HISS run on orthorhombic ZrGaAl2 (Fmmm) finished: volume = 17.4 Å³/atom
PBEsol run on tetragonal Ti3InAl2 (P4/mmm) finished: volume = 16.6 Å³/atom
PET-MAD-S 1.6 (machine-learned potential) run on monoclinic Rb3KN4F2 (Cm) finished: volume = 20.7 Å³/atom
PBEsol run on cubic Mg4LaY (F-43m) finished: volume = 26.3 Å³/atom
PET-MAD-S 1.6 (machine-learned potential) run on trigonal WTiC (P-3m1) finished: volume = 12.6 Å³/atom
PBEsol run on BaSr2MgO (P4/mmm) finished: volume = 30.3 Å³/atom
r²SCAN run on ilmenite-type MgGeO3 (R-3), +3% biaxial strain in the (10-10) plane finished: volume = 10.1 Å³/atom; vs experimental value: unstrained MgGeO3 (R-3): volume 9.67 Å³/atom (diffraction)
r²SCAN+SOC run on rhombohedral La2Ge2Se (R-3m), at 6 GPa finished: volume = 24.1 Å³/atom
rVV10 run on Sn2TaSe4Te2 (P3m1) finished: volume = 27.6 Å³/atom
PBEsol run on hexagonal Ta4Nb3 (P6/mmm) finished: volume = 18.0 Å³/atom
r²SCAN+D3(BJ) run on rhombohedral InAl3Sb2As2 (R3m) finished: volume = 27.1 Å³/atom
PBEsol run on rhombohedral ordered Sn0.4Si0.4Ge0.2 (R3m), -2.4% uniaxial strain along [0001] finished: volume = 25.7 Å³/atom
r²SCAN run on orthorhombic Ba2CuO3 (Immm) finished: volume = 17.0 Å³/atom
r²SCAN+rVV10 run on monoclinic Ru2Rh (C2/c) finished: volume = 13.4 Å³/atom
r²SCAN run on trigonal LuZrSbO6 (P312) finished: volume = 12.9 Å³/atom
PET-OMat-S (machine-learned potential) run on Ta4GaGeC2 (P-6m2) finished: volume = 14.4 Å³/atom
r²SCAN run on monoclinic SnSi4Ge2C (Cm) finished: volume = 19.2 Å³/atom
PBEsol run on tetragonal In3AuSb4 (I-42m) finished: volume = 33.1 Å³/atom
PBEsol run on hexagonal Cu3Sn (P63/mmc), +2% biaxial strain in the (0001) plane finished: volume = 14.2 Å³/atom; vs experimental value: unstrained Cu3Sn (Cmcm): volume 14.29 Å³/atom (293 K, diffraction)
r²SCAN run on ZrNb3N4 (I4/mmm) finished: volume = 11.0 Å³/atom
HISS+SOC run on trigonal MgIr2Sn2 (P-3m1), -0.75% biaxial strain in the (11-20) plane finished: volume = 18.2 Å³/atom
r²SCAN run on trigonal Pb3STe2 (P-3m1) finished: volume = 31.9 Å³/atom
rev-vdW-DF2 run on NbS (P-6m2) finished: volume = 15.8 Å³/atom; vs experimental value: volume 15.55 Å³/atom (diffraction)
SevenNet-l3i5 (machine-learned potential) run on orthorhombic CaGeO3 perovskite, +0.5% uniaxial strain along [001] finished: volume = 10.8 Å³/atom; vs experimental value: unstrained CaGeO3 (Pnma): volume 10.32 Å³/atom (diffraction)
N12 run on HfAu2Al (Fm-3m) finished: volume = 17.6 Å³/atom
HSE06 run on LaHg3Al (I4mm), -1% biaxial strain in the (001) plane finished: volume = 23.9 Å³/atom
r²SCAN+D4 run on tetragonal CdGa2O4 (P-42m), -1.2% biaxial strain in the (001) plane finished: volume = 13.7 Å³/atom
r²SCAN run on Pb3MgSe2Te2 (R3m) finished: volume = 29.9 Å³/atom
PET-OMat-S (machine-learned potential) run on monoclinic VSb4 (C2/c) finished: volume = 27.3 Å³/atom
PBEsol run on SrRhZn (P4/nmm) finished: volume = 21.5 Å³/atom
SevenNet-0 (machine-learned potential) run on triclinic MnV2S4 (P-1) (remark: not the ground state) finished: volume = 15.3 Å³/atom
PET-OMat-S+D3(BJ) (machine-learned potential) run on monoclinic GaSe (C2/m) finished: volume = 24.6 Å³/atom; vs experimental value: GaSe (P63/mmc): volume 24.13 Å³/atom (diffraction)